When ZrHf3N4 [Pmmm, No. 47] is calculated with r2SCAN+rVV10, the E_form is -1.99 eV per atom.

When NbWSiN [Pmm2, No. 25] is calculated with PET-MAD-S 1.6 (machine-learned potential), the E_form is -0.31 eV per atom.

We ran hybrid DFT (HSE06) on Cd5Se3Te2 [Imm2] and found that its E_form is -0.69 eV per atom.

We ran DFT (LDA) on CuCo2Nb [P4/mmm, No. 123] and found that its E_form is -0.16 eV per atom.

We ran PET-OMat-S (machine-learned potential) on Ge5Sn3 [P-4m2, No. 115] and found that its E_form is 0.06 eV per atom.

We ran DFT-PBEsol on AlGa2As3 [Cmc2_1, No. 36] and found that its E_form is -0.35 eV per atom.

When HfAl2ZnN4 [I-42m, No. 121] is calculated with DFT-PBEsol, the E_form is -1.16 eV per atom.

We ran DFT (r2SCAN) on InY2CaO [P4/mmm, No. 123] and found that its E_form is -1.60 eV per atom.

When Ti2VHfS8 [P3m1, No. 156] is calculated with r2SCAN+rVV10, the E_form is -1.51 eV per atom.

We ran rSCAN on CSe2 [Pa-3, No. 205] (remark: doubtful: it includes the strain energy of another functional's geometry) and found that its E_form is 0.63 eV per atom.

When Rh2InSi [P4/mmm, No. 123] is calculated with optPBE-vdW, the E_form is -0.51 eV per atom.

We ran r2SCAN+SOC on Ga5N2As3 [Imm2, No. 44] (remark: doubtful: it includes the strain energy of another functional's geometry) and found that its E_form is -0.29 eV per atom.

When TiCu2 [P6/mmm] is calculated with DFT (LDA), the E_form is -0.14 eV per atom.

When TiB [Cmcm, No. 63] is calculated with DFT (LDA), the E_form is -0.89 eV per atom. Experimentally, TiB (orthorhombic, Pnma) has a formation enthalpy of -160.2 kJ/mol (298 K).

We ran MS-B86bl on TlPF6 [R-3, No. 148] and found that its E_form is -2.34 eV per atom.

We ran SOGGA on PdTiGe [P-62m, No. 189] and found that its E_form is -0.78 eV per atom.

When Ga3AlIn2As6 [P1, No. 1] is calculated with r2SCAN+D3(BJ) (remark: doubtful: it includes the strain energy of another functional's geometry), the E_form is -0.44 eV per atom.

We ran PBEsol+D3 on Bi4Au3CuAg4 [I-42m, No. 121] (remark: doubtful: it includes the strain energy of another functional's geometry) and found that its E_form is 0.07 eV per atom.

When Pt2YB2C [I4/mmm, No. 139] is calculated with DFT (r2SCAN), the E_form is -0.72 eV per atom.

We ran DFT-PBEsol on LiC2Se2 [C2/m, No. 12] and found that its E_form is 0.14 eV per atom.

We ran DFT (r2SCAN) on CuTa [P-6m2, No. 187] and found that its E_form is 0.29 eV per atom.

We ran hybrid DFT (HSE06) on CaTaO3 [Imma] and found that its E_form is -2.85 eV per atom.

We ran TM on Al3Ga2Ta [P-4m2, No. 115] and found that its E_form is -0.12 eV per atom.

We ran DFT-PBEsol on RhIrMnHf [F-43m, No. 216] and found that its E_form is -0.55 eV per atom.

We ran hybrid DFT (HSE06) on AlGa7 [Fm-3m, No. 225] (remark: doubtful: it includes the strain energy of another functional's geometry) and found that its E_form is 0.07 eV per atom.

We ran DFT (LDA) on ZnMgS2 [Pna2_1, No. 33] and found that its E_form is -1.20 eV per atom.

When SnZn4Sb [P4/mmm, No. 123] is calculated with DFT (LDA), the E_form is 0.15 eV per atom.

We ran r2SCAN+rVV10 on CoZr2 [I4/mcm, No. 140] and found that its E_form is -0.18 eV per atom. As measured, it has a formation enthalpy of -79.3 kJ/mol (by direct synthesis calorimetry).

We ran DFT-PBEsol on Ge2BiNbO6 [R3] (remark: doubtful: it includes the strain energy of another functional's geometry) and found that its E_form is -1.61 eV per atom.

We ran DFT (LDA) on Mo3ZrGe2 [I4mm, No. 107] (remark: doubtful: it includes the strain energy of another functional's geometry) and found that its E_form is -0.23 eV per atom.

When SnY2CaO [P4/mmm, No. 123] is calculated with DFT (LDA), the E_form is -1.74 eV per atom.

We ran hybrid DFT (HSE06) on Hf2Ta3N4 [P-3m1] (remark: doubtful: it includes the strain energy of another functional's geometry) and found that its E_form is -1.29 eV per atom.